We ran PBEsol on Pb₄AlGa₃Si₄H₄ [#156] and found that its volume is 18 Å³/atom. When Ta₃Nb₅N₈ [#156] (biaxial ε∥ = +3%, (0001) plane) is calculated with r2SCAN, the density of states within about 0.4 eV of the Fermi level is 0.095 states/eV per atom, the energy relative to the unstrained cell is 44.94 meV/atom and the mean in-plane stress, positive in tension is 21.11 GPa. We ran PBE+D3(BJ) on In₃P₂Sb [#119] and found that its formation energy is -0.1 eV/atom. When HfSnO₄ [#13] (biaxial ε∥ = -1.2%, (010) plane) is calculated with SevenNet-l3i5 (machine-learned potential), the energy relative to the unstrained cell is 2.202 meV/atom and the mean in-plane stress, positive in tension is -2.078 GPa. When Ni3SO6 [R3] (no spin) is calculated with PBE, the lattice constant a is 4.920 Å, the lattice constant c is 15.21 Å, the density is 4.752 g/cm³ and the mean distance to the nearest neighbour is 1.699 Å. When CsPbCl₂Br perovskite [#123] (biaxial ε∥ = +2.4%, (100) plane) is calculated with PBE, the energy relative to the unstrained cell is 6.612 meV/atom and the mean in-plane stress, positive in tension is 1.057 GPa. When Ge₂SbGaTe₅ [#156] (biaxial ε∥ = -1%, (0001) plane) is calculated with rev-vdW-DF2, the density of states within about 0.2 eV of the Fermi level is 0.329 states/eV per atom, the energy relative to the unstrained cell is 1.422 meV/atom and the mean in-plane stress, positive in tension is -0.711 GPa. When TiW₂NbSi₄ [#25] is calculated with MS2 (remark: doubtful: it includes the strain energy of another functional's geometry), the formation energy is -0.1 eV/atom. When zinc blende HfC [#216] (+2.4% strain along [111], no Poisson relaxation) is calculated with SevenNet-l3i5+D3(BJ) (machine-learned potential), the lowest optical phonon at the zone centre (negative if imaginary) is 463.2 cm⁻¹. When NiCo2Si6 [P-3m1] is calculated with PBE, the density of states within about 0.2 eV of the Fermi level is 0.233 states/eV per atom. When Ta₂InSnS₄ [#187] (+1.5% strain applied along the [0001] axis) is calculated with PBEsol, the lattice constant a is 3.280 Å, the lattice constant c is 35.45 Å, the density is 7.276 g/cm³, the mean distance to the nearest neighbour is 2.556 Å, the shortest distance from Sn to its first shell of neighbours is 2.814 Å and the longest distance from Sn to its first shell of neighbours is 2.848 Å. When Li₂AuGe [#216] (+1.6% strain applied along the [001] axis) is calculated with PBE, the computed band gap is 0.0 eV. When AuInSi [#107] is calculated with r2SCAN+rVV10 (remark: doubtful: it includes the strain energy of another functional's geometry), the formation energy is 0.3 eV/atom. We ran r2SCAN on In₄SbAs₃ [#215] and found that its Vickers hardness (empirical estimate) is 3.889 GPa, its longitudinal speed of sound in a polycrystal is 3.965 km/s, its transverse speed of sound in a polycrystal is 2.155 km/s and its elastic Debye temperature is 229.9 K. We ran PBE on a nanosheet of InSbSeTe₂ (remark: doubtful) and found that its electron affinity is 4.4 eV. We ran PBE on ScGaAl₂N₄ [#8] and found that its computed smallest direct gap is 3.341 eV. When Fe₂AlB₂ MAB phase (biaxial ε∥ = +1%, (100) plane) is calculated with PBE, the longest distance from Al to its first shell of neighbours is 2.297 Å and the strain normal to the (100) plane is -0.597 %. When Mg₃ZnGe₂Si₂N₈ [#1] is calculated with r2SCAN, the hole mass (harmonic mean over directions) is 1.534 m_e. Experiment gives AlPO4 (I-4) a volume of 12.94 Å³/atom (diffraction). We ran PBEsol on AlPO₄ [#82] and found that its volume is 16 Å³/atom. We ran LDA on L11 NiCu [#166] (+2% (0001) biaxial strain, out-of-plane dimension fixed) and found that its mean Fermi velocity is 3.352 10⁵ m/s and its largest spin moment on one atom is 0.068 μB. When alpha-PbO2-type SnO2 [Pbcn] is calculated with MACE-MPA-0 (machine-learned potential), the lowest optical phonon at the zone centre (negative if imaginary) is 133.3 cm⁻¹. When GaAl₂Bi₃ [#156] is calculated with revTPSS (remark: doubtful), the density of states within about 0.2 eV of the Fermi level is 0.023 states/eV per atom. When NiSn₄ [#68] is calculated with PBE (remark: doubtful: it includes the strain energy of another functional's geometry), the formation energy is -0.1 eV/atom. When BaSi [#63] is calculated with r2SCAN, the lowest optical phonon at the zone centre (negative if imaginary) is 76.13 cm⁻¹. We ran LDA on HfWMoC2 [R3m] and found that its density of states within about 0.2 eV of the Fermi level is 0.689 states/eV per atom. When Zn₃SSeTe [#8] is calculated with revPBE+D3(BJ), the computed smallest direct gap is 1.356 eV. In experiments on MgZnO2 (alloy, P63mc), the band gap is 4.5 eV (film). When MgZnO₂ [#8] is calculated with HSE06@PBE, the computed smallest direct gap is 3.586 eV. When Hf₃S₄Se₂ [#164] (biaxial ε∥ = +1.5%, (0001) plane) is calculated with SevenNet-0+D3(BJ) (machine-learned potential), the energy relative to the unstrained cell is 4.527 meV/atom and the mean in-plane stress, positive in tension is 2.148 GPa. When La₂CoP₂Se [#187] is calculated with PBEsol, the formation energy is -0.6 eV/atom. When Pt₂Ge [#194] (under an applied pressure of 4.5 GPa) is calculated with PBEsol, the density of states within about 0.2 eV of the Fermi level is 0.577 states/eV per atom. We ran r2SCAN on Cs2RbMnF6 [I4/mmm] and found that its largest spin moment on one atom is 3.740 μB. When IrNi₃Si₈ [#123] is calculated with SevenNet-l3i5 (machine-learned potential) (remark: doubtful: it relaxed to a cell whose proportions differ from the given one's by over 8%), the lowest optical phonon at the zone centre (negative if imaginary) is 62.07 cm⁻¹.